Computed values

1. Ga3InTe2S2 (P3m1, no. 156): PET-MAD-S 1.6+D3(BJ) (machine-learned potential) average volume per atom 27 Å³ per atom
2. W3Ag (Pm-3m): SCAN average volume per atom 15 Å³ per atom
3. Mo6NbTa (P4/mmm, no. 123), (100)-plane biaxial strain: +2%: MS0 average volume per atom 16 Å³ per atom
4. In2Ti2O7 (C2/m): optB88-vdW average volume per atom 14 Å³ per atom
5. PdF4 (Fdd2), +1.6% biaxial strain in the (001) plane: r²SCAN+D3(BJ)-ATM average volume per atom 12 Å³ per atom [lab value: unstrained PdF4 (Fdd2): volume = 12.57 Å³/atom (diffraction)]
6. SnAu5 (C2, no. 5): AM05 average volume per atom 18 Å³ per atom [lab value: SnAu5 (R32): volume = 17.88 Å³/atom (diffraction)]
7. Pb3SnSTe2Se (Pm, no. 6): PET-OMat-S (machine-learned potential) average volume per atom 32 Å³ per atom
8. Cs2CdO2 (I4/mmm): TM average volume per atom 28 Å³ per atom